Task: estimate the PBEsol result for orthorhombic NbBiSe$_{4}$ (space group #52).
Answer: average volume per atom 25 Å³ per atom

Q: What does HSE06 give for orthorhombic Al$_{8}$P$_{5}$Sb$_{3}$ (space group #38)?
A: The average volume per atom is 23 Å³ per atom.

Task: estimate the r²SCAN result for hexagonal ZnKP (space group #187).
Answer: average volume per atom 24 Å³ per atom
When ZnKP (P63/mmc) is measured, the volume is 24.48 Å³/atom (diffraction).

Task: estimate the OFR2 result for hexagonal ScSb (space group #194).
Answer: average volume per atom 25 Å³ per atom
Experimentally, ScSb (Fm-3m) has a volume of 25.14 Å³/atom (diffraction).

Q: What does MACE-MPA-0 (machine-learned potential) give for orthorhombic AuNiZr$_{2}$ (space group #26)?
A: The average volume per atom is 19 Å³ per atom.

Task: estimate the SevenNet-0 (machine-learned potential) result for orthorhombic HgZn$_{5}$SiO$_{8}$ (space group #71).
Answer: average volume per atom 11 Å³ per atom

Task: estimate the PBEsol result for rh-In$_{2}$O$_{3}$.
Answer: average volume per atom 13 Å³ per atom
In the lab, it shows a volume of 12.61 Å³/atom (diffraction).

Q: What does HSE06 give for tetragonal InNi$_{5}$Co$_{4}$ (space group #123) (remark: doubtful: the cell isn't fully relaxed)?
A: The average volume per atom is 13 Å³ per atom.

Task: estimate the SevenNet-0 (machine-learned potential) result for orthorhombic In$_{2}$Se (space group #58) (4 GPa).
Answer: average volume per atom 26 Å³ per atom

Task: estimate the r²SCAN+D3(BJ) result for 1T-TaS$_{2}$ (space group #164).
Answer: average volume per atom 19 Å³ per atom
In experiments on TaS2 (Fmm2), the volume is 35.06 Å³/atom (diffraction).

Task: estimate the SCAN+rVV10 result for cubic Zn$_{6}$Mo (space group #225).
Answer: average volume per atom 15 Å³ per atom

Task: estimate the rVV10 result for TiWN (space group P4/nmm).
Answer: average volume per atom 12 Å³ per atom

Task: estimate the r²SCAN result for tetragonal Ti$_{4}$HfN$_{5}$ (space group #139) (uniaxially strained by +2.25% along [110]).
Answer: average volume per atom 10 Å³ per atom

Task: estimate the MACE-MPA-0 (machine-learned potential) result for orthorhombic SnMg$_{2}$K$_{2}$Rb$_{2}$Si (space group #38).
Answer: average volume per atom 39 Å³ per atom

Q: What does HSE06+D3 give for As4Te5 (space group P21/m)?
A: The average volume per atom is 33 Å³ per atom.

Task: estimate the CHGNet 0.3.0 (machine-learned potential) result for monoclinic Ni$_{3}$PdTi$_{2}$ZrP$_{4}$ (space group #6).
Answer: average volume per atom 14 Å³ per atom

Q: What does rev-vdW-DF2 give for trigonal ZrI$_{2}$ (space group #164)?
A: The average volume per atom is 31 Å³ per atom.
Experimentally, ZrI2 (P21/m) has a volume of 31.61 Å³/atom (diffraction).

Q: What does PBEsol give for trigonal Pb$_{2}$Ba (space group #164)?
A: The average volume per atom is 36 Å³ per atom.

Q: What does GFN1-xTB (tight binding) give for tetragonal InPd$_{7}$ (space group #139)?
A: The average volume per atom is 16 Å³ per atom.

Q: What does SG4 give for tetragonal Mo$_{5}$Nb$_{3}$ (space group #123)?
A: The average volume per atom is 16 Å³ per atom.

Task: estimate the PBEsol result for AlGaTe2 (space group P4/nmm) (-0.5% biaxial strain in the (001) plane).
Answer: average volume per atom 24 Å³ per atom

Task: estimate the r²SCAN result for tetragonal Ba$_{4}$PTe$_{2}$Br (space group #139).
Answer: average volume per atom 41 Å³ per atom

Q: What does PBEsol give for Lu3IrCo2 (space group P-3m1)?
A: The average volume per atom is 17 Å³ per atom.

Task: estimate the PET-OMat-S (machine-learned potential) result for tetragonal NiV (space group #129).
Answer: average volume per atom 12 Å³ per atom